[SCAN] monoclinic Ag7PbP3S12 (space group P21/c, no. 14): calculated minimum direct energy gap = 1.92 eV
[rev-vdW-DF2] antifluorite Na2S (space group Fm-3m, no. 225): calculated minimum direct energy gap = 2.43 eV
[vdW-DF2] AlI3 (space group P21/c): calculated minimum direct energy gap = 2.73 eV
[PBE0] Ti4O7 (space group P-1): calculated minimum direct energy gap = 2.32 eV
[r2SCAN0] LaCuOTe (space group P4/nmm), on the r2SCAN structure: calculated minimum direct energy gap = 3.13 eV; vs measured: band gap = 2.31 eV (293 K, optical absorption edge)
[DD-RSH-CAM with spin-orbit coupling] red lead (Pb3O4), at the r2SCAN geometry: calculated minimum direct energy gap = 2.71 eV
[BLYP] B1 SrO: calculated minimum direct energy gap = 3.58 eV; vs measured: smallest direct gap = 5.79 eV (NaCl type, single crystal, 2 K, direct gap at X point)
[G0W0@HSE06] orthorhombic Ga2Sn2S5 (space group Pna21, no. 33), at the r2SCAN geometry: calculated minimum direct energy gap = 2.85 eV